Computed values

RPBE predicts that LuAuGe in P6₃mc (at 4 GPa) has a volume of 20.3 Å³/atom. In experiments on LuAuGe (P63mc) at ambient pressure, the volume is 19.68 Å³/atom (diffraction).

PBE predicts that TaMo in Pm-3m has a volume of 16.8 Å³/atom.

PBEsol predicts that L21 ScPd₂Al has a volume of 15.7 Å³/atom.

PBE gives W in Im-3m a volume of 16.1 Å³/atom. As measured, it has a volume of 15.85 Å³/atom (298 K, diffraction).

MACE-MPA-0 (machine-learned potential) gives W₃Ni in Pm-3m a volume of 14.6 Å³/atom.

LDA gives rocksalt hafnium carbide in Fm-3m a volume of 12.0 Å³/atom.

PBEsol gives GeSi₃ in P-4m2 a volume of 20.6 Å³/atom.

PET-OMat-S (machine-learned potential) predicts that Ca₂PBr in R-3m has a volume of 27.5 Å³/atom.

LDA gives rocksalt scandium nitride a volume of 10.8 Å³/atom. When ScN (Fm-3m) is measured, the volume is 10.94 Å³/atom (diffraction).

LDA predicts that LiYSe₂ in R-3m has a volume of 21.5 Å³/atom.

GFN1-xTB (tight binding) gives B3 beryllium selenide a volume of 17.0 Å³/atom.

PET-OMAD-S (machine-learned potential) gives LiPtAl₂ in Fm-3m a volume of 13.8 Å³/atom. When it is measured, the volume is 13.44 Å³/atom (diffraction).

PBEsol gives cubic boron arsenide (-1.5% biaxial strain in the (001) plane) a volume of 13.3 Å³/atom. In experiments on unstrained BAs (F-43m), the volume is 13.63 Å³/atom (diffraction).

r2SCAN gives AuAlGa in R-3m (2 + 2 superlattice) a volume of 18.3 Å³/atom.

revPBE+D3(BJ) gives zinc silicon nitride (ZnSiN₂) in R3m (-1.5% biaxial strain in the (0001) plane) a volume of 10.2 Å³/atom.

r2SCAN gives gallium phosphide (GaP) a volume of 20.6 Å³/atom. Experiment gives GaP (F-43m) a volume of 20.24 Å³/atom (diffraction).